DFT results

1. wollastonite (CaSiO3) [P-1]: HSE06 theoretical E$_{g}$^dir 6.81 eV, density 2.89 g/cm^3 [experiment: density 2.9 g/cm³ (wollastonite 1A, X-ray density)]
2. trigonal ordered TlInSe$_{0.5}$S$_{1.5}$ [#164]: HSE06 theoretical E$_{g}$^dir 1.75 eV [experiment: TlInSe0.5S1.5 (alloy, C2/c): smallest direct gap 2.4 eV (ellipsometry)]